* lead oxide PbO [P2$_{1}$2$_{1}$2$_{1}$, orthorhombic]: HSE06 computed energy gap 2.89 eV; vs lab value: PbO (phase not stated): band gap = 2.8 eV
* zirconium niobium gallium carbide Zr$_{3}$NbGa$_{2}$C$_{2}$ [P3m1, trigonal], (11$\bar{2}$0) face, 6.5 Å thick film: HSE06 computed energy gap 0.00 eV
* CaLa$_{2}$Ni$_{2}$ intermetallic [Cmmm, orthorhombic], (100) face, 4.1 Å thick film: LDA computed energy gap 0.00 eV
* NiPS [Pca2$_{1}$, orthorhombic], (110) face, 7.7 Å thick film: HSE12s (remark: doubtful) computed energy gap 0.36 eV
* MgPb$_{2}$SSe$_{2}$ [P3m1, trigonal], (11$\bar{2}$0) face, 4.1 Å thick film: sX-LDA computed energy gap 2.55 eV
* Fe$_{12}$CoNi$_{3}$ intermetallic [Pm$\bar{3}$m, cubic]: LDA computed energy gap 0.00 eV
* AgPSe [Pnma], (100) surface, 6.1 Å film: HISS+SOC (remark: doubtful) computed energy gap 0.20 eV
* yttrium indium tin bromide YInSnBr$_{6}$ [P312, trigonal], (11$\bar{2}$0) face, 3.7 Å thick film: HSE06 computed energy gap 3.17 eV
* Co$_{3}$Cu$_{4}$ intermetallic [R3m, rhombohedral], (11$\bar{2}$0) face, 6.2 Å thick film: r²SCAN+rVV10 computed energy gap 0.00 eV
* cesium lead chloride CsPb$_{2}$Cl$_{5}$ [Immm, orthorhombic], (100) face, 8.7 Å thick film: HSEsol computed energy gap 4.23 eV; vs lab value: bulk CsPb2Cl5 (tetragonal layered, I4/mcm): optical gap = 4.27 eV (optical absorption)
* potassium silver gold sulfide K$_{2}$AgAuS$_{2}$ [C2/m, monoclinic], (010) face, 6.3 Å thick film: HSE06 computed energy gap 3.06 eV
* palladium platinum sulfide PdPtS$_{4}$ [Fdd2, orthorhombic]: vdW-DF3-opt1 computed energy gap 0.00 eV
* hafnium titanium chromium nitride Hf$_{2}$TiCrN$_{4}$ [I$\bar{4}$m2, tetragonal]: HSE06 computed energy gap 0.00 eV
* Ca$_{5}$Pd$_{2}$ intermetallic [C2/c, monoclinic], (001) face, 11.3 Å thick film: HSE06 computed energy gap 0.00 eV
* scandium selenide Sc$_{6}$Se$_{5}$ [C2/m, monoclinic]: HSE06 computed energy gap 0.00 eV
* rhodium antimonide RhSb, (001) film, about 10 Å thick, with germanium in place of the outermost antimony: HISS computed energy gap 0.00 eV
* Ag$_{3}$Au$_{3}$GaIn$_{2}$Y$_{3}$ [Imm2, orthorhombic]: HSE06 computed energy gap 0.00 eV
* titanium telluride Ti$_{5}$Te [Cmmm, orthorhombic], (100) face, 6.0 Å thick film: MVS computed energy gap 0.00 eV
* SrAu$_{5}$Zn intermetallic [I$\bar{4}$m2, tetragonal], (100) face, 3.6 Å thick film: HSE06 computed energy gap 0.00 eV
* LiCaBi intermetallic [Pnma, orthorhombic]: HSE06 computed energy gap 1.00 eV
* MgCuP [P63mc], (10-10) surface, 13.7 Å film: HSE06 (remark: doubtful: the run may have ended in a false, metastable or unconverged electronic or spin state) computed energy gap 0.00 eV
* Zn3Cd3S2SeTe3 [Cm]: HSE06 computed energy gap 1.54 eV
* As$_{4}$Te$_{3}$ [C2/m, monoclinic]: HSE06+D3(BJ) computed energy gap 0.00 eV
* Ca5Mg [P-6m2], (11-20) surface, 7.6 Å film: PBEsol computed energy gap 0.00 eV
* Y4InGa3Al8 [I4/mmm]: HSE06 computed energy gap 0.00 eV
* Pd$_{2}$PtCu$_{2}$ intermetallic [Pm, monoclinic]: HSE06 computed energy gap 0.00 eV
* In3Al2N4As [R3m], (11-20) surface, 7.0 Å film: HSE06 computed energy gap 0.91 eV
* V$_{2}$Mo intermetallic, (110) film, about 11 Å thick, with niobium in place of the outermost vanadium: HSE12s computed energy gap 0.00 eV
* CNb$_{2}$Si [P6$_{3}$/mmc, hexagonal], (11$\bar{2}$0) face, 4.8 Å thick film: HSE06 computed energy gap 0.00 eV
* ordered In0.2Ga0.2Al0.6Sb [R3m], (11-20) facet, 8.8 Å film: r2SCAN computed energy gap 1.01 eV
* BaCo$_{2}$Rh$_{2}$Sn$_{4}$Sr [Imma, orthorhombic]: HSE06 computed energy gap 0.00 eV
* SrMnRhGe2 [I-4m2], (100) surface, 8.2 Å film: HSE06 computed energy gap 0.00 eV